First-principles data

| formula | space group | case | theory | remark | result | observed |
|---|---|---|---|---|---|---|
| hcp Re | P63/mmc | +2% biaxial strain in the (11-20) plane | PET-OMat-S (machine-learned potential) | - | lowest optical-branch frequency at the BZ center (negative for an imaginary mode) 83.76 cm^-1 | - |
| SrNiOS | Pmmm | - | revPBE | doubtful | net magnetization 0.30 Bohr magnetons per atom | - |
| KEuHfMoO₆ | #216 | - | PBE+U | - | largest local magnetic moment (spin contribution) 6.717 μB | - |
| MgCdZn2S4 | P3m1 | - | GGA-PBE | - | lowest optical-branch frequency at the BZ center (negative for an imaginary mode) 41.00 cm^-1 | - |
| SnV2S6 | - | sheet, on the lattice of SnPt2S6 | r²SCAN | - | largest local magnetic moment (spin contribution) 1.217 μB | - |
| Ba₂VNbO₆ | #123 | under uniaxial strain of +0.75% in the [001] direction | MACE-MPA-0 (machine-learned potential) | - | strain energy 0.314 meV atom⁻¹; axial stress under uniaxial loading (tensile positive) 0.976 GPa | - |
| NbV | #65 | under biaxial strain of +1.2% in the (010) plane | GGA-PBE | without LO-TO splitting | maximum zone-center phonon frequency (no LO-TO splitting) 218 cm^-1 | - |
| Ba₃ZrTi₂O₉ | #38 | - | GGA-PBEsol | doubtful | reciprocal of the direction-averaged inverse hole effective mass 1.351 m0 | - |
| face-centered cubic erbium | - | - | GGA-PBEsol | not the ground state | density of electronic states g(E) within roughly 0.2 eV on either side of the Fermi level 8.800 states/eV per atom; mean magnitude of the group velocity on the Fermi surface 0.599 10⁵ m/s; spin polarization P close to the Fermi level -87.06 %; Hill shear modulus 11.74 GPa; Young's modulus (Voigt–Reuss–Hill average) 30.22 GPa; elastic stiffness constant C11 28.67 GPa | Er (hcp, P63/mmc): shear modulus = 29.6 GPa, Young's modulus = 69.9 GPa (300 K) |
| PdRuSi₂ | #11 | - | PET-OMat-S (machine-learned potential) | - | lowest optical-branch frequency at the BZ center (negative for an imaginary mode) 106.4 cm^-1 | - |
| antimony arsenide (SbAs) | #160 | applied [112̄0]–[0001] shear of +3% | r²SCAN | - | average nearest-neighbor distance 2.723 Å; shortest center-to-vertex distance in the As coordination polyhedron 2.723 Å; distance from As to its farthest first-shell neighbor 2.735 Å | - |
| WMoS2Te2 | P3m1 | +4.5% biaxial strain in the (0001) plane | HSE06@PBE | - | calculated smallest valence-to-conduction band gap at the same k-point 1.519 eV | - |
| HfPtSe₄ | #10 | at 6 GPa | PET-OMAD-S+D3(BJ) (machine-learned potential) | - | average volume per atom 18.9 Å³/atom | - |
| WCrO₆ | - | two-dimensional (2D) nanosheet, keeping the WMoO₆ lattice | GGA-PBE | doubtful | ionization potential (IP) 8.92 eV | - |
| CdSnSb2 | R3m | -3% biaxial strain in the (0001) plane | GGA-PBE | - | density of electronic states g(E) within roughly 0.2 eV on either side of the Fermi level 0.246 states/eV per atom; mean magnitude of the group velocity on the Fermi surface 4.975 10⁵ m/s; strain energy 16.10 meV atom⁻¹; mean in-plane normal stress in the tension-positive convention -2.375 GPa | - |
| TiTa₂Si₆ | #21 | under uniaxial strain of -2% in the [010] direction | r²SCAN | - | calculated band gap Eg 0.00 eV | - |
| NaAlNBr | R3m | - | r²SCAN | - | calculated band gap Eg 0.00 eV | - |
| WMoS₂Se₂ | #156 | - | optB88-vdW | - | calculated band gap Eg 0.71 eV | WMoS2Se2 (alloy, P63/mmc): optical gap = 1.74 eV (nanostructure, UV-Vis absorbance) |
| HfSi₂GeO₈ | #2 | - | GGA-PBEsol | - | average volume per atom 9.3 Å³/atom | - |
| Ge2Bi2Te5 | R3m | +2% biaxial strain in the (0001) plane, other dimensions held | rev-vdW-DF2 | - | strain energy 6.308 meV atom⁻¹; mean in-plane normal stress in the tension-positive convention 1.580 GPa | - |
| LaGaSc₂O₆ | #146 | under biaxial strain of -3.6% in the (101̄0) plane | GGA-PBE | - | lattice parameter c 13.72 Å; theoretical density 5.538 g/cm³; average nearest-neighbor distance 2.031 Å; shortest center-to-vertex distance in the Sc coordination polyhedron 2.022 Å; distance from Sc to its farthest first-shell neighbor 2.217 Å; strain perpendicular to the (101̄0) plane 3.243 % | - |
| RbKNb2O6 | P4/mmm | -1.6% uniaxial strain along [001] | r²SCAN | - | average Poisson strain 0.280 % | - |
| TaNbAsP | Pmm2 | +1.6% uniaxial strain along [010] | GGA-PBE | - | density of electronic states g(E) within roughly 0.2 eV on either side of the Fermi level 0.149 states/eV per atom | - |
| In₄AlP₄As | #44 | - | DFT-LDA | - | CBM effective mass 0.06 m0 | - |